Calculated properties

Crystal & Symmetry & System & measured & Functional & Remark & top zone-centre optical mode [cm^-1] \\
\hline
AgCuTl$_{2}$S$_{4}$ & I-42m & +2.4% biaxial strain in the (001) plane & - & DFT-PBEsol & without LO-TO splitting & 284 \\
WVSi$_{2}$ & P-6m2 & - & - & BEEF-vdW & without LO-TO splitting & 435 \\
Ba3SrC8 & C2 & - & - & PET-OMAD-S+D3(BJ) (machine-learned potential) & without LO-TO splitting & 1865 \\
Ca$_{2}$MgN$_{2}$ & C2/m & - & - & DFT-PBEsol & without LO-TO splitting & 558 \\
SrCu4As2 & R-3m & - & - & PET-OMat-S (machine-learned potential) & without LO-TO splitting & 198 \\
AlVO$_{4}$ & Cmcm & - & - & DFT-PBEsol & without LO-TO splitting & 976 \\
MgGeAs2 & I-42d & - & - & PET-OMat-S+D3(BJ) (machine-learned potential) & without LO-TO splitting & 296 \\
L12 PdCu$_{3}$ & Pm-3m & at 3 GPa & - & PET-OMAD-S (machine-learned potential) & without LO-TO splitting & 254 \\
YCu$_{2}$Pb & Fm-3m & - & - & PET-OMAD-S (machine-learned potential) & without LO-TO splitting & 167 \\
ordered Mg$_{0.25}$Hg$_{0.5}$Zn$_{0.25}$S & R3m & - & - & DFT-HSE06 & without LO-TO splitting & 371 \\
YbMn$_{2}$Sb$_{2}$ & P-3m1 & - & - & DFT-PBEsol & not the ground state; without LO-TO splitting & 249 \\
HfTaSi & Ima2 & - & - & PET-OMat-S (machine-learned potential) & without LO-TO splitting & 383 \\
MoSSe & Cm & +2.25% biaxial strain in the (100) plane, other dimensions held & MoSSe (Janus 2H-type monolayer, P3m1): highest zone-centre phonon = 444 cm⁻¹ (monolayer, 10 K, Raman) & r²SCAN+D3(BJ) & without LO-TO splitting & 428 \\
YGaO$_{3}$ & Pcca & - & - & r²SCAN+D3(BJ)-ATM & without LO-TO splitting & 751 \\
ordered Cd$_{0.25}$Zn$_{0.75}$Se$_{0.75}$Te$_{0.25}$ & P3m1 & +1.5% uniaxial strain along [11-20], other dimensions held & - & Stillinger-Weber (force field) & without LO-TO splitting & 318 \\
NbPO$_{5}$ & P4/nmm & - & - & DFT-HSE06 & without LO-TO splitting & 1193 \\
LaAuGa6 & P4/mmm & - & - & DFT-r2SCAN & without LO-TO splitting & 251 \\
Ba2IrZnO6 & Fm-3m & - & - & DFT-r2SCAN & not the ground state; without LO-TO splitting & 733 \\
Zr$_{3}$Te$_{2}$ & I4/mmm & - & - & HSE06+D3(BJ) & without LO-TO splitting & 235 \\
LiTaN$_{2}$ & I-42d & - & - & DFT-PBEsol & without LO-TO splitting & 920 \\
Na$_{2}$PH & I4mm & - & - & PET-OMAD-S (machine-learned potential) & without LO-TO splitting & 2166 \\
CdSnP$_{2}$ chalcopyrite & - & +2.25% shear strain between [001] and [100] & - & MACE-MPA-0 (machine-learned potential) & without LO-TO splitting & 314 \\
Hf$_{2}$SiC & P6$_{3}$/mmc & on the lattice of Hf2SiN & - & MACE-MPA-0 (machine-learned potential) & without LO-TO splitting & 493 \\
SrAg$_{4}$Sb$_{2}$ & R-3m & +3% uniaxial strain along [11-20] & - & DFT-PBEsol & without LO-TO splitting & 146 \\